DFT results

[DFT-r2SCAN] Pt7TiCa2P3 (I-4m2, No. 119): reflectance (450 nm) = 50 %, reflectance (550 nm) = 52 %, reflectance (633 nm) = 53 %, reflectance (650 nm) = 54 %
[r2SCAN+rVV10 shifted to the HSE06 gap] C16H28N2NiO8 (P-1, No. 2): refractive index at 589 nm (at 34° from b) = 1.58, refractive index at 589 nm (at 22° from a) = 1.60, refractive index at 589 nm (at 49° from c) = 1.65
[r2SCAN+rVV10] C6H6N4O2 (P-1, No. 2): distance to the next valence band = 0.10 eV
[DFT-r2SCAN] CuLi6F8 (I4/mmm, No. 139): site moments (Cu) = 0.77 μB
[r2SCAN+rVV10 shifted to the HSE06 gap] YPSe4 (P-1, No. 2): theoretical onset above band gap = 0.46 eV, onset of direct absorption at 10 per μm = 3.17 eV, direct absorption at 589 nm = 0.49 per μm, efficiency of an ideal solar cell 0.5 μm thick by direct absorption = 14.5 %
[DFT-HSE06] LaCr6S8 (R-3): theoretical band gap = 0.2 eV
[r2SCAN+rVV10] C10H6CuN4NiS4 (P42/mmc): electrons per atom (filled shells, N 2p) = 3.1, band centre from the valence band top (filled shells, N 2p) = -6.13 eV, electrons per atom (filled shells, H 1s) = 0.6, band centre from the valence band top (filled shells, H 1s) = -8.12 eV, electrons per atom (filled shells, S 3p) = 4.3, band centre from the valence band top (filled shells, S 3p) = -3.63 eV
[DFT-r2SCAN] BaCa2Mg2In2 (R-3m) (remark: metallic, and in good metals electrons carry most of the heat): bulk over shear modulus = 1.28, longitudinal sound speed = 4.03 km/s, transverse sound speed = 2.49 km/s, mean sound speed = 2.75 km/s, Debye temperature = 255 K, minimum lattice thermal conductivity = 0.49 W/(m K)
[DFT-r2SCAN] CuPd2Ca2 (C2/c, No. 15): field gradient Vzz (Ca) = 2.35 ×10²¹ V/m², field gradient's asymmetry (Ca) = 0.52, quadrupole coupling size (Ca) = 2.31 MHz, highest NQR line (Ca) = 0.482 MHz, field gradient Vzz (Pd) = -12.2 ×10²¹ V/m², field gradient's asymmetry (Pd) = 0.98
[r2SCAN shifted to the HSE06 gap+SOC] tungsten diselenide (P-6m2, No. 187): refractive index at 589 nm (across c) = 4.19, refractive index at 589 nm (along c) = 2.94; vs lab value: WSe2 (P63/mmc): refractive index = 3.99 (at 1550 nm, in the basal plane, spectroscopic ellipsometry), refractive index = 4.5 (at 589 nm, only one index listed)
[DFT-r2SCAN] barium cyanamide (R-3c, No. 167): field gradient Vzz (Ba) = 16.6 ×10²¹ V/m², field gradient's asymmetry (Ba) = 0.60, quadrupole coupling size (Ba) = 94.7 MHz, highest NQR line (Ba) = 50.1 MHz, field gradient Vzz (C) = -3.92 ×10²¹ V/m², field gradient's asymmetry (C) = 0.08
[r2SCAN+U shifted to the HSE06 gap] WSb3P6O24 (R3, No. 146): refractive index at long wavelengths = 1.88, electronic permittivity = 3.54, refractive index at 589 nm = 1.72, birefringence at long wavelengths = 0.018, birefringence at 589 nm = 0.044, onset of direct absorption at 1 per μm = 1.63 eV
[DFT-r2SCAN] SnCuLi2 (F-43m, No. 216): wavelength (dip in reflectance) = 530 nm, reflectance (dip in reflectance) = 3 %
[DFT-HSE06] Cu2MnTi3P6O24 (P1, No. 1): theoretical gap of one spin = 2.78 eV
[DFT-r2SCAN] GaZnMgY (F-43m, No. 216) (remark: metallic, and in good metals electrons carry most of the heat): bulk over shear modulus = 1.72, longitudinal sound speed = 4.72 km/s, transverse sound speed = 2.70 km/s, mean sound speed = 3.00 km/s, Debye temperature = 329 K, minimum lattice thermal conductivity = 0.77 W/(m K)
[DFT-r2SCAN] Ba(OCN)I (Pnma): nearest neighbours (C–N) = 1.19 Å, nearest neighbours (C–O) = 1.21 Å, nearest neighbours (Ba–N) = 2.80 Å, nearest neighbours (C–I) = 3.59 Å
[DFT-r2SCAN] AlAgBa2 (P21/m, No. 11): nearest neighbours (Ag–Al) = 2.64 Å, nearest neighbours (Ba–Ag) = 3.37 Å
[DFT-r2SCAN] Rh4PtZn5 (P4/mmm): plasma frequency = 6.23 eV, rms Fermi velocity = 7.42 ×10⁵ m/s, resistivity times mean free path = 9.82 ×10⁻¹⁶ Ω m², lowest plasma frequency = 5.37 eV, highest plasma frequency = 6.62 eV, resistivity times mean free path along best axis = 8.46 ×10⁻¹⁶ Ω m²
[r2SCAN+rVV10] Li2RbSbS4 (I-42m, No. 121): energy above hull = 4 meV/atom, cohesive energy = 3.41 eV/atom, density = 2.95 g/cm³, formation energy with spin-orbit coupling = -1.014 eV/atom
[r2SCAN+rVV10 shifted to the HSE06 gap] (NO2)OsF6 (Cmmm): onset of direct absorption at 1 per μm = 3.63 eV, theoretical onset above band gap = 0.03 eV, onset of direct absorption at 10 per μm = 3.80 eV, direct absorption at 589 nm = 0.00 per μm, efficiency of an ideal solar cell 0.5 μm thick by direct absorption = 0.7 %
[r2SCAN+U+rVV10] VYCsCl6 (P312, No. 149): Curie temperature = 0.41 K, mean field temperature = 0.85 K, Curie Weiss temperature = 0.85 K, magnon bandwidth = 0.22 meV
[r2SCAN+rVV10] C11H14ClNOS (P21): electron mass (at 3° from a) = 1.8 m_e, electron mass (along b) = 4.4 m_e, electron mass (at 3° from the normal to the ab plane) = 12 m_e
[r2SCAN+rVV10] C8H11FN6O7 (Cc): electrons per atom (filled shells, N 2p) = 3.4, band centre from the valence band top (filled shells, N 2p) = -5.61 eV, electrons per atom (filled shells, F 2p) = 5.2, band centre from the valence band top (filled shells, F 2p) = -6.01 eV
[r2SCAN+rVV10] C7H8AuBrN2 (P-1, No. 2): energy above hull = 343 meV/atom, cohesive energy = 4.55 eV/atom, density = 3.12 g/cm³, formation energy with spin-orbit coupling = 0.062 eV/atom
[DFT-r2SCAN] Pd4Pt4Au (I4/mmm): field gradient Vzz (Pd) = -2.09 ×10²¹ V/m², field gradient's asymmetry (Pd) = 0.78, quadrupole coupling size (Pd) = 33.4 MHz, highest NQR line (Pd) = 9.16 MHz
[DFT-r2SCAN] SnNi4Hf (F-43m, No. 216): net spin moment (with spin-orbit coupling) = 0.32 μB per formula unit
[DFT-r2SCAN] barium gallate (C2, No. 5): elastic constant (C11) = 156 GPa, elastic constant (C12) = 55.3 GPa, elastic constant (C13) = 60.8 GPa, elastic constant (C22) = 50.3 GPa, elastic constant (C23) = 36.5 GPa, elastic constant (C33) = 85.5 GPa
[r2SCAN+rVV10] tantalum disulfide (R-3m, No. 166): mean Bader basin volume (Ta) = 12.1 Å³, mean Bader basin volume (S) = 23.8 Å³
[DFT-r2SCAN] PtSr2Ba6 (Fm-3m, No. 225): electrons per atom (filled shells, Ba 5p) = 6.0, band centre from the Fermi level (filled shells, Ba 5p) = -14.59 eV, electrons per atom (filled shells, Pt 5d) = 9.5, band centre from the Fermi level (filled shells, Pt 5d) = -3.25 eV
[r2SCAN+rVV10] rhenium tribromide (R-3m, No. 166): gap slope with pressure = -103 meV/GPa, theoretical gap slope with log volume = 1.30 eV, theoretical least direct gap slope with log volume = 1.86 eV, hydrostatic bulk modulus = 12.6 GPa
[DFT-r2SCAN] Rh4MgSc3 (R-3m, No. 166): absorption of a small sphere in water (400 to 700 nm) = 22 μm²/μm³, absorption of a small sphere in water (700 to 1350 nm) = 4.8 μm²/μm³
[r2SCAN+SOC] FeAsP (P2/m, No. 10): valence spin splitting = 0.00 meV, valence spin splitting coefficient α = 0.00 eV Å, conduction spin splitting = 0.00 meV, conduction spin splitting coefficient α = 0.00 eV Å